First-principles data

formula; symmetry; case; method; remark; result; experiment
BaSrZr2O6; Amm2; -; PET-MAD-S 1.6 (machine-learned potential); -; V/N 14.5 Å3/atom; -
rhombohedral HgZnSeTe; R3m, no. 160; -; GGA-PBEsol; -; "mass density 6.919 g/cm3; mean NN distance 2.541 Å; unit-cell parameter a 4.321 Å; average of the 4 shortest interatomic distances from the Hg site 2.698 Å"; -
tetragonal ordered Cd0.5Hg0.5Te; P-4m2, no. 115; at p = 4 GPa; GGA-PBEsol; -; "unit-cell parameter a 4.488 Å; c 6.314 Å; mass density 7.418 g/cm3; mean NN distance 2.741 Å; shortest bond length from Hg to its first coordination sphere 2.749 Å; first-shell Hg bond distance (max.) 2.749 Å"; -
monoclinic NaBiO2; C2/m, no. 12; -; r²SCAN; doubtful: it includes the strain energy of another functional's geometry; ΔE_f -1.38 eV atom⁻¹; -
rhombohedral In2PI; R3m, no. 160; -; PBE+D3(BJ); -; hole conductivity effective mass (directional harmonic mean) 0.490 m₀; -
VMo2S6; -; atomically thin sheet, keeping the VSn2S6 lattice; revPBE; -; "average DOS within approximately ±0.2 eV of the Fermi level 0.613 states/eV per atom; spin polarization near the Fermi level 33.49 %; highest spin magnetic moment among all atomic sites 1.211 μ_B"; -
LaIBr; P-3m1; P-3m1 order with 25% unlike pairs; optB88-vdW; doubtful: it includes the strain energy of another functional's geometry; ΔE_f -1.93 eV atom⁻¹; -
hexagonal Ni2CuSn; P-6m2, no. 187; -; RPBE; -; ΔE_f 0.12 eV atom⁻¹; -
hexagonal CaFCl; P63/mmc, no. 194; -1% biaxial strain parallel to (11-20); PET-OMAD-S (machine-learned potential); -; V/N 17.5 Å3/atom; unstrained CaFCl (P4/nmm): volume 17.23 Å³/atom (diffraction)
orthorhombic HfWNb2O8; Cmm2, no. 35; -; GGA-PBEsol; -; ΔE_f -2.60 eV atom⁻¹; -
monoclinic FeCo2PdB4; Pm, no. 6; -; PET-OMat-S (machine-learned potential); -; "arithmetic mean of the Voigt and Reuss shear moduli 105.8 GPa; E_VRH 280.2 GPa"; -
4H-GaN; -; initialized in the P63mc phase; PBEsol+D3(BJ); doubtful: it includes the strain energy of another functional's geometry; ΔE_f -0.34 eV atom⁻¹; -
WNbSe3Te; P3m1; -; r2SCAN+rVV10; -; average DOS within approximately ±0.2 eV of the Fermi level 0.497 states/eV per atom; -
orthorhombic MgZnGeO4; Imma, no. 74; uniaxial ε_[100] = +2%, ε_⊥ = 0; MACE-MPA-0 (machine-learned potential); -; "total energy per atom referenced to zero strain 3.517 meV atom⁻¹; axial stress under uniaxial loading (tensile positive) 5.054 GPa"; -
hexagonal MoAl5; P6322, no. 182; -; MACE-MPA-0 (machine-learned potential); -; V/N 15.2 Å3/atom; volume 15.43 Å³/atom (diffraction)
LiNbO3-type LiTaO3; -; relaxed from the Cc phase; revPBE; -; ΔE_f -2.54 eV atom⁻¹; formation enthalpy -1419.2 kJ/mol (hexagonal, 298 K)
trigonal ordered InAs0.5Sb0.5; P3m1, no. 156; -; r²SCAN; -; V/N 31.8 Å3/atom; -
monoclinic Hf4CoCu; C2/m, no. 12; uniaxial ε_[010] = +1.5%, ε_⊥ = 0; GGA-PBE; -; "mean NN distance 2.796 Å; shortest bond length from Cu to its first coordination sphere 2.825 Å; first-shell Cu bond distance (max.) 3.228 Å"; -
cubic double perovskite La2MnCoO6; Fm-3m, no. 225; -; GGA-PBEsol; -; total magnetic moment per atom 0.58 μB per atom; La2MnCoO6 (P21/c): saturation moment per atom 0.568 μB (powder, 5 K, vibrating-sample magnetometry at 5 T)
rhombohedral CdZnAsI; R3m, no. 160; -; PBEsol+D3; doubtful: the gap is so narrow that the bands may be crossed or inverted; theoretical lowest direct band-gap energy E_dir 0.016 eV; -
HfPtSe4; C2/m; -; PBE+D3(BJ); -; V/N 22.7 Å3/atom; -
LiAlS2; P3m1; -1.5% biaxial strain in the (0001) plane; HSE; -; theoretical lowest direct band-gap energy E_dir 2.772 eV; -
Cs2CaF4; I4/mmm; -; GGA-PBE; -; theoretical bandgap energy 6.38 eV; -
tetragonal AgInSe2; P4/nmm, no. 129; +3% biaxial strain parallel to (001); GGA-PBEsol; -; V/N 22.5 Å3/atom; unstrained AgInSe2 (I-42d): volume 27.00 Å³/atom (diffraction)